First-principles data

Q: What does PBEsol give for Al4 Cu1 Ga1 O8 (#160)?
A: The bulk modulus is 200 GPa.

Q: What does SevenNet-0 (machine-learned potential) give for Ag1 Na1 Te1 (#216)?
A: The polycrystalline longitudinal elastic wave velocity v_l is 2.948 km s⁻¹, the transverse elastic wave velocity in the polycrystal is 1.392 km s⁻¹ and the Debye temperature (elastic) is 154.0 K.

Task: estimate the Stillinger-Weber (force field) result for Cd3 Se2 Te3 Zn2 (#44) (-1% biaxial strain in the (010) plane).
Answer: lowest Γ-point phonon frequency excluding acoustic modes (imaginary reported as negative) 41.03 1/cm

Q: What does PBEsol give for RuPt (P4/mmm) (+5.4% shear strain between [100] and [001]) (remark: without LO-TO splitting)?
A: The maximum zone-center phonon frequency (no LO-TO splitting) is 229 1/cm.

Q: What does AM05 give for Au1 Sb2 Sn1 (#65)?
A: The lowest Γ-point phonon frequency excluding acoustic modes (imaginary reported as negative) is 60.49 1/cm.

Task: estimate the HSE06 result for Ba3 O9 Sr1 Ta2 (#164) (-1.2% biaxial strain in the (10-10) plane).
Answer: computed energy gap 5.00 eV

Q: What does PBEsol give for Cl2 H1 K3 (#164) (on the lattice of Rb3HCl2) (remark: without LO-TO splitting)?
A: The maximum zone-center phonon frequency (no LO-TO splitting) is 519 1/cm.

Q: What does TASK give for Pb2 S1 Se1 (#12) (-3% biaxial strain in the (001) plane, other dimensions held)?
A: The computed minimum direct band gap is 1.078 eV.
In the lab, unstrained PbS0.5Se0.5 (alloy, Fm-3m) shows a band gap of 0.33 eV (300 K).

Task: estimate the PBEsol result for Ca1 Cl6 Sb1 Tl1 (#149).
Answer: relative permittivity ε_r (electronic contribution, averaged over directions) 3.605, polarization-averaged long-wavelength refractive index 1.899 and extraordinary minus ordinary refractive index -0.050

Q: What does SCAN+rVV10 give for Cd1 P4 Si2 Zn1 (#82)?
A: The ΔH_f is -0.31 eV atom⁻¹.

Task: estimate the HSE06 result for Au1 In2 Pd3 (#38).
Answer: ΔH_f -0.61 eV atom⁻¹

Q: What does r²SCAN give for At1 Hg1 (#216) (on the lattice of AgAt)?
A: The electronic DOS in a window of about ±0.2 eV centered on the Fermi energy is 0.576 states/eV per atom and the mean Fermi speed is 5.089 10⁵ m/s.